Formula  Space group  System  Method  Remark  Result  experimental value
Ag2Cu3Al2  C2/m  -  r2SCAN meta-GGA  -  lattice constant a 9.244 Å; lattice constant b 2.965 Å; lattice constant c 7.141 Å; density 7.823 g/cm³; mean distance to the nearest neighbour 2.546 Å; β of the conventional cell 93.28 °  -
VNiGa  No. 107  -  r2SCAN meta-GGA  -  density 8.010 g/cm³; mean distance to the nearest neighbour 2.507 Å; lattice constant a 2.676 Å; lattice constant c 10.38 Å; mean distance from the Ni site to its 14 nearest neighbours 2.707 Å  -
In2SnI4  C2/m  -  HSE06 hybrid DFT  -  volume 46.6 Å³ per atom  -
KCuCl<sub>2</sub>  No. 122  ε<sub>biax</sub> = +1.5% in the (001) plane  DFT (PBEsol)  -  static dielectric constant 9.7  -
Ga<sub>4</sub>Sb<sub>3</sub>P  No. 215  -1.5% [111] uniaxial strain  DFT (PBEsol)  without LO-TO splitting  highest zone-center phonon 317 cm⁻¹  -
pyrite-type PtSb<sub>2</sub>  -  -  WC  -  volume 23.1 Å³ per atom  volume 22.28 Å³/atom (diffraction)
Pb5Si2C  Cmm2  -  HSE06 hybrid DFT  -  volume 27.0 Å³ per atom  -
K<sub>2</sub>LiScI<sub>6</sub>  No. 87  -  DFT-LDA  -  computed band gap 2.17 eV  -
KTaF6  R-3m  -  DFT-LDA  -  formation energy -3.45 eV per atom  -
KCs<sub>2</sub>BP<sub>2</sub>  No. 139  -  r2SCANh  -  computed band gap 1.66 eV  -
Sc<sub>3</sub>As<sub>2</sub>S  No. 71  P = 20 GPa  DFT-LDA  -  density of states within about 0.2 eV of the Fermi level 0.259 states/eV per atom  -
Ru<sub>2</sub>GeZn  No. 123  -  r2SCAN meta-GGA  -  density 10.49 g/cm³; mean distance to the nearest neighbour 2.573 Å; lattice constant a 2.992 Å; lattice constant c 6.015 Å; mean distance from the Zn site to its 14 nearest neighbours 2.794 Å  -